Calculated properties

crystal & symmetry & case & expt. & method & remark & result \\
\hline
Al$_2$Si$_2$O$_7$ & C2/c, #15 & - & - & a fit to the RPA's screening (on r2SCAN's bands) & - & inverse screening length μ 1.44 Å⁻¹ \\
antiperovskite Ba3SnO & Pm-3m & - & - & r2SCAN+rVV10, with independent particles & - & imaginary part of the film's refractive index at 193 nm 1.13; film refractive index at 193 nm 0.89; thickness for OD 3 at 193 nm 100 nm \\
Cu2CdGeTeS3 & Cm & - & - & r²SCAN & - & bulk modulus K 69 GPa \\
(110) Sc$_2$HfSe$_4$ surface & Cmmm, #65 & - & - & r²SCAN & - & surface energy σ 0.69 J m⁻² \\
Nb$_8$Ru & I4/mmm, #139 & - & - & r²SCAN & - & volume per atom 17.4 Å^3/atom \\
(10$\bar{1}$7) ScInTe$_2$ surface & R$\bar{3}$m, #166 & - & - & r2SCAN+rVV10 & - & surface energy σ 0.40 J m⁻² \\
(001) Y$_2$FeCo$_2$ surface & Immm, #71 & - & - & r²SCAN & - & surface energy σ 1.22 J m⁻² \\
CaCu$_2$O$_2$ & I4$_1$/amd, #141 & - & - & r²SCAN & - & density 5.07 g/cm^3; energy above the convex hull of competing phases 71 meV atom⁻¹; cohesive energy E$_c$ 4.65 eV atom⁻¹ \\
BiNiSe & P2$_1$3, #198 & - & - & r2SCAN+rVV10 & the magnetic order is undecided & net spin moment 0.04 μ_B/atom \\
CuGa$_2$AsTe$_2$ & I$\bar{4}$m2, #119 & temperature: 300, bands: hse06, carriers: holes, doping: 19 & - & phonons at Γ and the response to a field (r2SCAN+rVV10) & - & static dielectric constant used in AMSET 14.1; effective polar optical phonon energy ħω_po 28 meV \\
RbHfF$_5$ & Cmce, #64 & - & - & r²SCAN & - & density 5.71 g/cm^3; energy above the convex hull of competing phases -24 meV atom⁻¹; cohesive energy E$_c$ 5.50 eV atom⁻¹ \\
ordered CdSiSb$_{0.5}$As$_{1.5}$ & C2, #5 & temperature: 300, mass of: Cd, mass: 65.4 & - & Boltzmann equation in r2SCAN, with Cd's mass set to 65.4 & - & share of κ$_{lat}$ due to interband phonon tunnelling at 300 K (r2SCAN, Boltzmann equation, mass substitution on one element) 1.09 %; relative weight of four-phonon processes in the scattering of heat-conducting phonons at 300 K after changing the mass of one atomic species (r2SCAN Boltzmann transport) 14.5 %; phonon mean free path at 50% cumulative lattice thermal conductivity at 300 K (BTE, r2SCAN, one element's mass changed) 160.6 nm; κ$_L$ along a at 300 K (BTE, r2SCAN, one element's mass modified) 7.19 W m-1 K-1; κ$_L$ along b at 300 K (r2SCAN, phonon BTE, modified mass for one element) 7.35 W m-1 K-1; phonon thermal conductivity in the c direction at 300 K from the BTE with r2SCAN force constants and one element assigned a different mass 8.16 W m-1 K-1 \\
Ti10Sn3Sb3 & P-62m & (0001) surface & - & r2SCAN+rVV10 & - & surface energy σ 1.42 J m⁻² \\
chalcopyrite CuInTe$_2$ & - & - & density = 6.1 g/cm³ (chalcopyrite), cohesive energy = 2.78 eV per atom (mass spectrometry) & r²SCAN & - & density 5.94 g/cm^3; energy above the convex hull of competing phases -31 meV atom⁻¹; cohesive energy E$_c$ 3.07 eV atom⁻¹ \\
(10$\bar{1}$1) heazlewoodite-type Ni$_3$Se$_2$ surface & - & NSP calculation & - & r²SCAN & - & surface energy σ 0.71 J m⁻² \\
ZrSiO4 & I41/amd & - & thermal conductivity = 5.1 W/(m K) (zircon, 298 K) & Boltzmann equation in r2SCAN & - & r2SCAN BTE coherent share of κ$_{lat}$ at 300 K 1.66 %; κ$_L$,max/κ$_L$,min at 300 K (r2SCAN, BTE) 1.20; smallest principal value of the lattice thermal conductivity tensor at 300 K from the Boltzmann transport equation with r²SCAN 20.20 W m-1 K-1; mean relative phonon linewidth at 300 K (BTE, r2SCAN) 0.89 %; directionally averaged lattice contribution to the thermal conductivity at 300 K (DFT, r2SCAN) 21.52 W m-1 K-1 \\
ScRu$_2$ & P6$_3$/mmc, #194 & - & superconducting temperature = 1.67 K (C14) & isotropic Eliashberg theory in PBEsol & - & isotropic Migdal–Eliashberg critical temperature 6.8 K \\
wolframite-type MgWO$_4$ & P2/c, #13 & - & - & r²SCAN & - & ion-clamped dielectric constant 4.10; lowest optic-mode frequency ω$_{opt}$,min 98 cm-1; max. Gamma-point phonon frequency (incl. LO/TO splitting) 924 cm-1 \\
wurtzite-derived MgGeN$_2$ & - & temperature: 300, mass of: Ge, mass: 28.1 & - & Boltzmann equation in r2SCAN, with Ge's mass set to 28.1 & - & share of κ$_{lat}$ due to interband phonon tunnelling at 300 K (r2SCAN, Boltzmann equation, mass substitution on one element) 0.48 %; relative weight of four-phonon processes in the scattering of heat-conducting phonons at 300 K after changing the mass of one atomic species (r2SCAN Boltzmann transport) 2.3 %; phonon mean free path at 50% cumulative lattice thermal conductivity at 300 K (BTE, r2SCAN, one element's mass changed) 222.2 nm; κ$_L$ along a at 300 K (BTE, r2SCAN, one element's mass modified) 76.47 W m-1 K-1; κ$_L$ along b at 300 K (r2SCAN, phonon BTE, modified mass for one element) 76.66 W m-1 K-1; phonon thermal conductivity in the c direction at 300 K from the BTE with r2SCAN force constants and one element assigned a different mass 78.48 W m-1 K-1 \\
PrPa2O6 & P-3m1 & (01-11) surface & - & r²SCAN & - & surface energy σ 0.90 J m⁻² \\
CsAcNb2O7 & P4/mmm & - & - & HSE & - & heat of formation -2.95 eV atom⁻¹ \\
BaLaCuTe$_3$ & Pnma, #62 & - & - & HSE & - & calculated smallest direct gap 1.41 eV \\
(100) Rh$_5$Pt$_4$ surface & I4/mmm, #139 & - & - & r²SCAN & - & WF 4.83 eV \\
Ba2ZnSi2O7 & C2/c & - & - & r2SCAN's bands fitted to HSE06's (with spin-orbit coupling) & - & electronic band gap used (HSE06 hybrid functional, spin-orbit effects included) 5.91 eV \\
SrAg4Cd & P-6m2 & - & - & G0W0@r2SCAN & - & inelastic lifetime τ of 2 eV electrons in the G0W0 approximation 5.65 fs; electron inelastic mean free path λ at 2 eV in the G0W0 approximation 3.7 nm; electron inelastic mean free path λ at 5 eV in the G0W0 approximation 1.1 nm; hot-hole lifetime at 2 eV (G0W0) 5.2 fs; inelastic scattering length of holes at 2 eV in the G0W0 approximation 5.0 nm \\
VMo$_2$O$_6$ & P4$_2$/mnm, #136 & - & - & time-dependent LDA & - & energy of the dominant peak in the electron energy-loss spectrum from time-dependent DFT 27.3 eV \\
IrAl$_3$ & P6$_3$/mmc, #194 & - & - & r²SCAN & - & net spin moment 0.00 μ_B/atom \\
BaZr(AsO$_4$)$_2$ & C2/m, #12 & - & - & r2SCAN+rVV10 & - & net spin moment 0.00 μ_B/atom \\
cubic Mg$_2$Si & - & - & - & a fit to the RPA's screening (on r2SCAN's bands) & - & inverse screening length μ 1.13 Å⁻¹ \\
Te2O5 & P21 & - & volume = 13.85 Å³/atom (diffraction) & r2SCAN+rVV10 & - & volume per atom 13.8 Å^3/atom \\
PdAg$_2$ & P4/mmm, #123 & - & - & r2SCAN+rVV10 & - & net spin moment 0.00 μ_B/atom \\
NaGaTeO$_5$ & C2/c, #15 & gap: HSE06, wavelength: 589, thickness: 500 & - & r2SCAN with independent particles and HSE06's gap, where absorption reaches 1 per μm & 0.67 eV above the gap & photon energy at which the absorption coefficient reaches 1 μm⁻¹ 4.51 eV \\